{"formula": "delafossite CoPdO2", "sg": "R-3m", "experiment": "bulk modulus = 224 GPa (3-layer polytype, powder, high-pressure XRD to 10 GPa)", "xc": "DFT (r2SCAN)", "bulk modulus B [GPa]": 229}
{"formula": "CsBaBi2", "sg": "C2/m", "xc": "DFT (r2SCAN)", "bulk modulus B [GPa]": 17}
{"formula": "Sc2CoCuSn2", "sg": "P-4m2", "xc": "DFT (r2SCAN)", "bulk modulus B [GPa]": 90}
{"formula": "Ti4GaC2", "sg": "P63/mmc", "xc": "r2SCAN+rVV10", "bulk modulus B [GPa]": 154}
{"formula": "LaCoSb2", "sg": "P4/nmm", "xc": "DFT (PBEsol)", "bulk modulus B [GPa]": 78}
{"formula": "ordered Mg0.25Cd0.75Te", "sg": "P-43m", "xc": "r2SCAN+rVV10", "bulk modulus B [GPa]": 42}
{"formula": "Ba2GdCu3O6", "sg": "P4/mmm", "xc": "r2SCAN+U", "bulk modulus B [GPa]": 107}
{"formula": "Ti4ZnGa5", "sg": "P4/m", "xc": "DFT (r2SCAN)", "bulk modulus B [GPa]": 119}
{"formula": "NaGaS2", "sg": "I-42d", "xc": "DFT (r2SCAN)", "bulk modulus B [GPa]": 38}
{"formula": "Hf2SiAs3", "sg": "P-4m2", "xc": "DFT (r2SCAN)", "bulk modulus B [GPa]": 124}
{"formula": "PtSeO4", "sg": "C2/c", "xc": "DFT (r2SCAN)", "bulk modulus B [GPa]": 29}
{"formula": "Tl2CuAsO4", "sg": "P21", "xc": "DFT (r2SCAN)", "bulk modulus B [GPa]": 23}
{"formula": "Sc2RuZn3", "sg": "R-3m", "xc": "DFT (r2SCAN)", "bulk modulus B [GPa]": 120}
{"formula": "NaB6", "sg": "Pm-3m", "xc": "DFT (r2SCAN)", "bulk modulus B [GPa]": 140}
{"formula": "Ca3Ge2O7", "sg": "Cmc21", "xc": "DFT (r2SCAN)", "bulk modulus B [GPa]": 167}
{"formula": "La3Ni2Ge2", "sg": "Immm", "xc": "DFT (PBEsol)", "bulk modulus B [GPa]": 72}
{"formula": "TiV6Mo5", "sg": "Cmmm", "xc": "r2SCAN+rVV10", "bulk modulus B [GPa]": 215}
{"formula": "beta-BaCu2S2", "xc": "DFT (r2SCAN)", "bulk modulus B [GPa]": 73}
{"formula": "HgGa4As4Se", "sg": "Cm", "xc": "DFT (r2SCAN)", "bulk modulus B [GPa]": 66}
{"formula": "scheelite-type calcium wolframate", "experiment": "bulk modulus = 74 GPa (scheelite, powder, ADXRD in diamond-anvil cell)", "xc": "DFT (r2SCAN)", "bulk modulus B [GPa]": 84}
{"formula": "Ti3Ag", "sg": "P4/nmm", "xc": "DFT (r2SCAN)", "bulk modulus B [GPa]": 112}
{"formula": "YHf3N4", "sg": "C2/m", "xc": "DFT (r2SCAN)", "bulk modulus B [GPa]": 249}
{"formula": "ordered In0.2Ga0.8Sb", "sg": "Imm2", "xc": "DFT (r2SCAN)", "bulk modulus B [GPa]": 51}
{"formula": "Lu2CoGe6", "sg": "C2/m", "xc": "DFT (r2SCAN)", "bulk modulus B [GPa]": 103}
{"formula": "ZnInAsSe", "sg": "Pmn21", "xc": "r2SCAN+rVV10", "bulk modulus B [GPa]": 62}
{"formula": "ZrNb2C2", "sg": "R-3m", "xc": "DFT (r2SCAN)", "bulk modulus B [GPa]": 227}
{"formula": "ordered Sn0.5Ge0.5O2", "sg": "I-4", "xc": "DFT (r2SCAN)", "bulk modulus B [GPa]": 20}
{"formula": "Co2ZnGa", "sg": "I4/mmm", "xc": "DFT (r2SCAN)", "bulk modulus B [GPa]": 143}
{"formula": "K4ThO4", "sg": "P-1", "xc": "DFT (r2SCAN)", "bulk modulus B [GPa]": 30}
{"formula": "ScHf3N4", "sg": "Pm-3m", "xc": "DFT (r2SCAN)", "bulk modulus B [GPa]": 268}
{"formula": "Ti6O", "sg": "P-31m", "xc": "DFT (r2SCAN)", "bulk modulus B [GPa]": 142}
{"formula": "CsPO3", "sg": "P21/c", "xc": "r2SCAN+rVV10", "bulk modulus B [GPa]": 31}